Calculated properties

| compound | symmetry | case | theory | remark | result | measured |
|---|---|---|---|---|---|---|
| SnSi3C4 | P3m1 | +2% biaxial strain in the (0001) plane | GW (G0W0@PBE) | - | computed direct band gap 3.400 eV | - |
| AlInSb2 | P-4m2 | P = 8 GPa | DFT-LDA | without LO-TO splitting | highest optical phonon frequency at Γ 357 cm^-1 | - |
| Li2SbNbO6 | R-3 | -0.75% [0001] uniaxial strain | GGA-PBEsol | - | frequency of the lowest Γ-point optical mode (negative values denote imaginary frequencies) 119.8 cm^-1 | - |
| MoN | P63/mmc | - | WC | - | mean density of states in a window of roughly ±0.2 eV centred on EF 0.395 states/eV per atom | - |
| AlPS4 | I222 | - | HSE06@PBE | - | computed direct band gap 3.727 eV | - |
| cubic AlLaO3 | Pm-3m | applied [001]–[110] shear of +3.38% | GGA-PBEsol | - | computed direct band gap 3.360 eV | unstrained AlLaO3 (rhombohedral perovskite, R-3c): band gap = 5.5 eV (single crystal, 300 K, VUV optical absorption) |
| LaSb2FeO6 | R3 | P = 7.5 GPa | GGA-PBEsol | - | unit-cell edge length a 5.837 Å; c-axis lattice parameter 13.24 Å; ρ_calc 6.809 g/cm³; average distance from each atom to its closest neighbor 2.059 Å | - |
| Heusler SnHfRu2 | Fm-3m | - | AM05 | - | bulk modulus K 219 GPa | - |
| Nb2CN | Imma | - | r²SCAN | - | atomic volume 11.0 Å³ per atom | - |
| Sb2V4O11 | C2/m | - | r²SCAN | - | highest spin moment of any atom 1.160 μB | - |
| TiZrSi2 | Pmmm | - | LDA (VWN) | - | mean density of states in a window of roughly ±0.2 eV centred on EF 0.522 states/eV per atom; ⟨vF⟩ 4.492 10⁵ m/s | - |
| In3Ga2N5 | Cm | +1.5% uniaxial strain along [010] | PET-OMat-S (machine-learned potential) | - | atomic volume 14.3 Å³ per atom | - |
| D019 SnFe3 | P63/mmc | - | GGA-PBE | - | ρ_calc 8.529 g/cm³; average distance from each atom to its closest neighbor 2.537 Å; unit-cell edge length a 5.467 Å; c-axis lattice parameter 4.307 Å; average distance from the Fe site to its 12 nearest neighbors 2.689 Å | a = 5.46 Å (hP8) |
| SnCaF6 | R-3 | - | revPBE | doubtful | directionally averaged hole effective mass (harmonic mean) 6.636 mₑ | - |
| MoThB4 | Cmmm | - | r²SCAN | - | mean density of states in a window of roughly ±0.4 eV centred on EF 0.330 states/eV per atom | - |
| GaIn3Se2S2 | P3m1 | - | r²SCANh | - | computed bandgap energy 1.61 eV | - |
| FeMnCdPb | P4mm | at 3 GPa | WC | - | magnetic moment 1.45 Bohr magnetons per atom | - |
| ReMoS4 | P-3m1 | - | PBE+D3(BJ) | - | formation energy per atom -0.71 eV atom⁻¹ | - |
| ScPb2NbO6 | Amm2 | -1.5% biaxial strain in the (001) plane | r²SCAN | - | atomic volume 13.7 Å³ per atom | - |
| ZrSnPt2S8 | C2/m | - | GGA-PBE | - | formation energy per atom -0.60 eV atom⁻¹ | - |
| Ta4HfC2N3 | R3m | P = 8 GPa | DFT-LDA | - | mean density of states in a window of roughly ±0.2 eV centred on EF 0.288 states/eV per atom | - |
| fcc Ir | Fm-3m | - | AM05 | - | bulk modulus K 392 GPa | bulk modulus = 355 GPa |
| NbSc2CaO6 | R32 | P = 6 GPa | GGA-PBE | - | unit-cell edge length a 5.590 Å; c-axis lattice parameter 13.41 Å; ρ_calc 4.375 g/cm³; average distance from each atom to its closest neighbor 1.991 Å; minimum distance from O to its nearest neighbors 1.928 Å; longest O bond length in the first coordination shell 2.201 Å | - |
| Se | P3121 | -0.75% biaxial strain in the (0001) plane | PBE+D3(BJ) | - | unit-cell edge length a 4.013 Å; c-axis lattice parameter 5.154 Å; ρ_calc 5.472 g/cm³; average distance from each atom to its closest neighbor 2.449 Å; minimum distance from Se to its nearest neighbors 2.449 Å; longest Se bond length in the first coordination shell 2.449 Å | unstrained Se (grey, P3121): density = 4810 kg/m³; unstrained Se (grey, hexagonal (A8), P3121): a = 4.364, c = 4.959 Å (293 K) |